We ran PW91 on hexagonal RhCo [P-6m2] and found that its DOS within ~0.4 eV of E_F is 1.266 states/eV per atom, its spin polarization near the Fermi level is -15.64 % and its maximum site-projected spin moment is 1.777 Bohr magnetons.
We ran DFT-PBEsol on WGe [Pmma] and found that its calculated band gap is 0.00 eV.
We ran DFT (LDA) on ZrTi2N3 [C2/m] (+2.4% biaxial strain in the (010) plane) and found that its DOS within ~0.4 eV of E_F is 0.413 states/eV per atom.
When InGaN2 [P-4m2] is calculated with DFT (LDA), the average volume per atom is 13.0 Å^3/atom.
We ran PBE0 on trigonal MnZnSe2 [P3m1] (under biaxial strain of -2.4% in the (11-20) plane) and found that its calculated band gap is 2.31 eV.
We ran DFT-PBE on GaAl2BN4 [Pm] and found that its average volume per atom is 9.7 Å^3/atom.
We ran DFT (LDA) on cubic BaPbSO6 [F-43m] and found that its E_form is -1.55 eV atom⁻¹.
We ran DFT-PBEsol on monoclinic Cd2Si2As3I3 [Cm] (remark: doubtful: it includes the strain energy of another functional's geometry) and found that its E_form is -0.15 eV atom⁻¹.
When ZrPtSi2 [Pmn21] (-1.5% biaxial strain in the (001) plane) is calculated with MACE-MPA-0 (machine-learned potential), the average volume per atom is 15.5 Å^3/atom.
When rock-salt zinc oxide [Fm-3m] (uniaxial strain ∥ [110]: +2%) is calculated with rigid-ion Morse (force field), the average volume per atom is 9.1 Å^3/atom. When unstrained ZnO (P63mc) is measured, the volume is 11.80 Å³/atom (diffraction).
When HfZr2TiO8 [Pm] (+1% uniaxial strain along [001]) is calculated with DFT-HSE06, the calculated band gap is 5.03 eV.
We ran DFT-PBEsol on a sheet of zirconium disulfide (ZrS2) (+1.5% in-plane biaxial strain) and found that its E_strained − E_unstrained is 4.644 meV atom⁻¹ and its average in-plane stress (tensile positive) is 1.319 N/m.
We ran rev-vdW-DF2 on hexagonal aluminum nitride (AlN) [P63/mmc] and found that its min. optical phonon freq. at Γ (imag. as negative) is -42.21 cm-1.
When monoclinic Hf2Zr3Ti3N8 [P2/m] (under biaxial strain of -4.5% in the (001) plane) is calculated with vdW-DF-cx, the calculated band gap is 0.00 eV.
We ran DFT-PBE on tetragonal Y2FeGa10 [I4/mmm] and found that its cell parameter a is 4.218 angstrom and its lattice parameter c is 27.88 angstrom.
When orthorhombic Fe2PtPdNi4 [Amm2] (uniaxial ε_[001] = -1.5%, ε_⊥ = 0) is calculated with EAM (force field), the E_strained − E_unstrained is 1.775 meV atom⁻¹ and the uniaxial stress (tension positive) is -3.218 GPa.
We ran DFT-PBE on rhombohedral Li2TaNbO6 [R-3] (uniaxial strain ∥ [0001]: +3%) and found that its E_strained − E_unstrained is 6.399 meV atom⁻¹ and its uniaxial stress (tension positive) is 6.603 GPa.
When tetragonal Cs2Pb2Cl3I3 [P-4m2] is calculated with DFT-PBE (remark: without LO-TO splitting), the top zone-centre optical mode is 188 cm-1.
We ran SevenNet-l3i5 (machine-learned potential) on hexagonal Co6TiSiGe5 [P6mm] and found that its E_form is -0.36 eV atom⁻¹.
When orthorhombic Ag3Cu3SnSb [Pmm2] (at 4 GPa) is calculated with DFT-PBEsol, the longest Ag bond length in the first coordination shell is 3.008 angstrom and the volumetric strain is -3.374 %.
When orthorhombic Ti3Zn [Pmm2] (+1.5% biaxial strain in (001), no Poisson relaxation) is calculated with DFT-PBEsol, the mean nearest-neighbor separation is 2.789 angstrom, the minimum first-shell distance around Zn is 2.763 angstrom and the longest Zn bond length in the first coordination shell is 2.890 angstrom.
When hexagonal rubidium cadmium bromide (RbCdBr3) [P63/mmc] is calculated with rSCAN, the total energy with respect to the Pm-3m structure is -18.76 meV atom⁻¹.
When rhombohedral NiZnTi2O6 [R3] is calculated with DFT-PBEsol (remark: doubtful), the electron effective mass m* is 2.81 mₑ.
We ran PET-MAD-S 1.6+D3(BJ) (machine-learned potential) on rhombohedral RbLuO2 [R-3m] (remark: without LO-TO splitting) and found that its top zone-centre optical mode is 472 cm-1.